First-principles data

| compound | symmetry | functional | result | lab value |
|---|---|---|---|---|
| C₆H₆BBrO₂ | No. 2 | r2SCAN+rVV10 | V/N 11 A^3/atom | volume 11.61 Å³/atom (108 K, diffraction) |
| Ca₃SbN | No. 194 | r²SCAN | density-of-states mass of conduction electrons 1.1 m0; effective DOS N_c (T = 300 K) 2.7e+19 cm⁻³; energy of the next conduction band above the lowest one 0.41 eV; hole mass 0.28 m0; valence-band density-of-states effective mass 0.32 m0; effective valence band density of states (300 K) 4.5e+18 cm⁻³ | - |
| PtRuNiNb | No. 47 | r²SCAN | ε″ (interband, 3 eV) 30; ε″ (interband, 5 eV) 7.8 | - |
| InIrSr₃ | No. 59 | r²SCAN | ρλ along the worst axis 54.4 ×10⁻¹⁶ Ω m² | - |